How well do first-principles methods describe RbCa2Nb3O10 (P4/mmm)?

Lattice constant a: calculated: GGA-PBE 3.936 Å | measured: 3.859 Å (Dion-Jacobson); 3.859 Å (298 K, diffraction)
Lattice constant c: calculated: GGA-PBE 15.24 Å | measured: 14.911 Å (298 K, diffraction)
Volume: calculated: r²SCAN 14.36 Å³/atom; GGA-PBE 14.76 Å³/atom; MACE-MPA-0 (machine-learned potential) 15.01 Å³/atom; HSE 14.33 Å³/atom | measured: 13.88 Å³/atom (298 K, diffraction)